First-principles data

- Pd8Pt (I4/mmm): PBE volume 15.3 Å³/atom
- NaGe2N3 (Cmc21): PBE net magnetic moment 0.00 μB/atom
- Na5VO4(SO4) (P2_1): r2SCAN volume 14.8 Å³/atom
- lithium perrhenate (F-43m): r2SCAN+U net magnetic moment 0.00 μB/atom
- Mn2TaMoO6 (R3): r2SCAN+U volume 11.9 Å³/atom
- KY5Ag4O10 (P-3m1): G₀W₀@r2SCAN least direct gap by G0W0 from r2SCAN 4.90 eV, excess of the least direct gap over the band gap by G0W0 from r2SCAN 0.44 eV
- Sr2MnTaO6 (I4/m): r2SCAN volume 12.5 Å³/atom
- Ti3AlN (Pm-3m): r2SCAN formation energy -1.03 eV/atom
- Na2CrO3 (Fddd): r2SCAN+U lead of parallel spins over the best other order -9.3 meV per magnetic atom
- NiGa3 (Cmmm): r2SCAN net magnetic moment 0.00 μB/atom
- Ti6IrGe (F4_132): r2SCAN volume 15.8 Å³/atom
- Na4Fe2ZnAs4 (I-42m): r2SCAN+rVV10 largest atomic moment 3.23 μB, magnetisation 0.00 T, lead of parallel spins over the best other order -360 meV per magnetic atom
- MnPdAs (P4/nmm): r2SCAN formation energy -0.42 eV/atom
- AlF3 (Cmmm): r2SCAN bulk modulus 89 GPa; vs expt.: AlF3 (R-3c): bulk modulus 53.06 GPa (powder, 295 K, diamond-anvil X-ray diffraction)
- potassium hexafluorobismuthate (P4_2/mcm): PBE volume 19.2 Å³/atom; vs expt.: KBiF6 (P-4c2): volume 17.33 Å³/atom (diffraction)
- La3SbSe2 (I4/mmm), element: F: r2SCAN+rVV10 theoretical band gap once filled with F 0.00 eV
- quartz-type boron phosphate: HSE06 volume 9.7 Å³/atom; vs expt.: volume 9.48 Å³/atom (diffraction)
- hexagonal K3Bi (P63/mmc): G0W0 with spin-orbit coupling theoretical band gap 0.36 eV
- Sc2MnCo3 (R-3m), transition: Curie: PBE force theorem Curie-Weiss temperature by the force theorem 920 K, magnon bandwidth by the force theorem 578 meV, spin-wave stiffness by the force theorem 574 meV Å²
- SrAu2O4 (I4_1/a): HSE06 theoretical band gap 3.26 eV
- UFeSi (Pnma): r2SCAN energy given off in reacting with ice 3.57 eV per molecule
- LaCrO3 (Im-3): r2SCAN+U net magnetic moment 0.00 μB/atom
- Ca2TiF6 (P-3m1): r2SCAN density 3.52 g/cm³, cohesive energy 5.46 eV/atom
- Na2CdSe2 (Ibam): r2SCAN+rVV10 theoretical band gap 1.82 eV